- In5Ga3Te3Se5 (space group Cm), -1% strain applied along the [010] axis: PBE+D3(BJ) longest distance from Te to its first shell of neighbours 2.818 Å, mean transverse strain 0.253 %
- S (space group P3221), +0.75% biaxial strain in the (0001) plane: PET-OMAD-S+D3(BJ) (machine-learned potential) lowest optical phonon at the zone centre (negative if imaginary) 38.30 cm⁻¹
- HfZrO4 (space group P-4m2): vdW-DF2 (remark: doubtful) hole mass (harmonic mean over directions) 1.380 m_e
- CdMg4S5 (space group R3m): PET-MAD-S 1.6 (machine-learned potential) lowest optical phonon at the zone centre (negative if imaginary) 39.76 cm⁻¹
- LiH2OCl (space group Cmcm), +1.5% biaxial strain in the (100) plane: PET-OMat-S (machine-learned potential) (remark: without LO-TO splitting) highest zone-center phonon frequency 3408 cm-1
- AgCu2Al (space group Imm2), under uniaxial strain of -2.4% in the [001] direction, other dimensions fixed: DFT-PBEsol density of states within about 0.4 eV of the Fermi level 0.288 states/eV per atom, uniaxial stress, positive in tension -4.386 GPa
- TiWCoAl5 (space group P4/mmm): EAM (force field) bulk modulus 120 GPa
- CuIn (space group R-3m): DFT-PBEsol volume 17.3 Å³/atom
- Mn2BiCl (space group P3m1), pressurized to 6 GPa: revPBE net magnetic moment 0.00 μB/atom
- Fe3Pt3Pd2Ni4 (space group Pmm2): EAM (force field) lowest optical phonon at the zone centre (negative if imaginary) 74.58 cm⁻¹
- CaZn2P2 (space group P-3m1): MACE-MPA-0+D3(BJ) (machine-learned potential) volume 18.6 Å³/atom; vs lab value: volume = 19.31 Å³/atom (diffraction)
- Al4PAsSb2 (space group Pm): DFT (LDA) theoretical band gap 0.68 eV
- alpha-GeS: optB88-vdW shear modulus (Hill average) 20.61 GPa, Young's modulus (Hill average) 50.52 GPa, Poisson's ratio (Hill average) 0.225
- TiO2 (space group P4_2/nmc), in the HfO2 lattice: DFT-HSE06 theoretical smallest direct gap 3.553 eV; vs lab value: unstrained TiO2 (anatase, I41/amd): smallest direct gap = 3.98 eV (experiment quoted from earlier work)
- WMo3N4 (space group Cmce): PET-MAD-S 1.6 (machine-learned potential) (remark: doubtful: the cells may differ in a second way, such as a distortion that only some of them made, so their differences needn't come from the stated change) volume 10.0 Å³/atom
- cubic BaTiO3 (space group Pm-3m), -3% biaxial strain parallel to (111): DFT-PBE volume 12.5 Å³/atom; vs lab value: unstrained BaTiO3 (Pm-3m): volume = 12.86 Å³/atom (diffraction)
- RhCo (space group P3m1), +2.4% biaxial strain parallel to (0001), zero out-of-plane strain: DFT-PBEsol mean distance to the nearest neighbour 2.509 Å, shortest distance from Co to its first shell of neighbours 2.434 Å, longest distance from Co to its first shell of neighbours 2.665 Å
- cubic perovskite BiAlO3: TPSS theoretical band gap 1.65 eV
- TaW2Mo2C5 (space group P3m1), P3m1-type order, 7% pairs of dissimilar atoms: DFT-PBEsol density of states within about 0.4 eV of the Fermi level 0.296 states/eV per atom, energy relative to the P3m1 order with 20% unlike pairs -0.295 meV/atom
- Cs6FeNiO5 (space group Cm): PBE+U largest spin moment on one atom 3.650 μB
- MgSnH3 (space group Cmcm): RPBE density of states within about 0.2 eV of the Fermi level 0.157 states/eV per atom
- VSi4C5 (space group R3m): DFT-PBE theoretical band gap 0.00 eV
- Sc2S2Se (space group I-4m2): DFT-PBE mean electron effective mass 0.31 m_e
- B2 CuZr: DFT-PBE volume 17.5 Å³/atom